Calculated properties

We ran r²SCAN on an Ag(Pt) center in L11 CuPt [No. 166] (doped with 12.5% silver) and found that its a-axis length is 2.730 Å, its unit-cell parameter c is 12.78 Å, its average nearest-neighbor distance at the 12-coordinate dopant site is 2.701 Å and its relative change in volume per atom is 0.737 %.

When Zr₄CN₃ [No. 12] is calculated with rVV10, the electronic DOS in a window of about ±0.2 eV centered on the Fermi energy is 0.293 states/eV per atom.

We ran GGA-PBE on a neutral Cd vacancy (site 1 of 4) in Cd4S3Se [P3m1] (32-atom cell) (remark: doubtful) and found that its M_tot per cell is 0.202 Bohr magnetons and its largest local magnetic moment (spin contribution) is 0.069 Bohr magnetons.

When a rutile TiO₂(001) slab [No. 136] (t_film = 8.9 Å) is calculated with HSE, the ionization energy is 7.40 eV. In the lab, the (001) surface of TiO2 (P42/mnm) shows an ionisation energy of 7.36 eV (single crystal, (001) face, photoelectron spectroscopy).

When an AlBN₂(112̄0) slab [No. 160] (t_film = 7.1 Å) is calculated with PET-MAD-S 1.6+D3(BJ) (machine-learned potential), the surface energy per unit area is 1.61 J/m².

When a 2D form of trigonal SbI₃ (2-layer) is calculated with PBEsol+D3, the calculated bandgap is 2.08 eV. As measured, bulk SbI3 (R-3) has a band gap of 2.2 eV.

We ran GGA-PBEsol on orthorhombic MoGe₂ and found that its formation energy from the elements is -0.26 eV per atom.

When a film, in (001) orientation, of SiO₂ (approximately 9 Å thick, with S on the outermost O sites) is calculated with GGA-PBEsol, the average nearest-neighbor distance ⟨dNN⟩ is 1.662 Å, the z_max − z_min of the atomic positions is 9.283 Å and the dNN between a substituted site and the rest of the film is 1.938 Å.

We ran LDA on a 2D form of WSSe [No. 160] (2-layer) (remark: doubtful) and found that its CBM depth below vacuum is 4.76 eV.

We ran GGA-PBE on ordered Si₁.₅Ge₀.₅C [No. 119] and found that its electronic DOS in a window of about ±0.2 eV centered on the Fermi energy is 0.196 states/eV per atom.

When ordered LiGa₀.₅Al₀.₅O₂ [No. 20] is calculated with MACE-MPA-0 (machine-learned potential), the VRH shear modulus G is 48.26 GPa and the aggregate Young's modulus Y (VRH) is 122.5 GPa.

When a neutral Va(V) center in NiVSi [No. 216] (24-atom supercell, referenced to the pure elements) is calculated with WC (remark: doubtful: it includes the strain energy of another functional's geometry), the E_form is 0.65 eV.

When a sheet of Bi2Te3 [R-3m] (2 layers) is calculated with r2SCAN+D4, the CBM depth below vacuum is 4.34 eV. As measured, Bi2Te3 (R-3m) has an electron affinity of 5.2 eV.

We ran LDA on wurtzite-stannite MnCu₂GeS₄ (remark: doubtful: the gap is so narrow that the bands may be inverted) and found that its average electron effective mass is 1.35 m₀.

When a neutral Ag vacancy in TiAg [P4/nmm] (32-atom cell) is calculated with LDA, the electronic DOS in a window of about ±0.4 eV centered on the Fermi energy is 0.568 states/eV per atom.

We ran GGA-PBEsol on a zinc-blende Sn₀.₅Ge₀.₅(110) slab (8.6 Å layer with hydrogen surface passivation) and found that its CBM depth below vacuum is 3.79 eV.